- ordered Ba₀.₅Ca₀.₅Te (C2/m, No. 12): r2SCAN+rVV10 volume per atom 37 Å³ per atom
- IrPtZn₄Ge₂ (P6̄m2, No. 187): r²SCAN volume per atom 16 Å³ per atom
- Ni₃Si (trinickel silicide) (Fm3̄m, No. 225): r²SCAN volume per atom 10 Å³ per atom
- ZrMn₂Ga₄ (I4/mmm, No. 139): r²SCAN volume per atom 16 Å³ per atom
- K₄NaCuAs₂ (P6₃/mmc, No. 194): r2SCAN+rVV10 volume per atom 31 Å³ per atom
- La₅Au₃ (P6₃/mcm, No. 193): r²SCAN volume per atom 30 Å³ per atom
- LaRh₄Ga₆ (P6̄m2, No. 187): r²SCAN volume per atom 17 Å³ per atom
- LaInAl₃ (Imma, No. 74): r²SCAN volume per atom 22 Å³ per atom
- KNaCuBr4 (P21/m): r2SCAN+U+rVV10 volume per atom 28 Å³ per atom
- C₂₁H₄₀N₈O₁₁ (P1, No. 1): r2SCAN+rVV10 volume per atom 8 Å³ per atom
- Cs₃P₇ (P4₁, No. 76): r2SCAN+rVV10 volume per atom 34 Å³ per atom
- PuRuB₂ (Pnma, No. 62): r²SCAN volume per atom 12 Å³ per atom
- K2Pt (Fm-3m): r²SCAN volume per atom 36 Å³ per atom
- SrAg6F8 (R-3): r²SCAN volume per atom 16 Å³ per atom
- Co2CrGe (Fm-3m): r²SCAN volume per atom 12 Å³ per atom
- Ag(NH3)Br (P21/m): r2SCAN+rVV10 volume per atom 13 Å³ per atom; vs measured: volume = 13.75 Å³/atom (100 K, diffraction)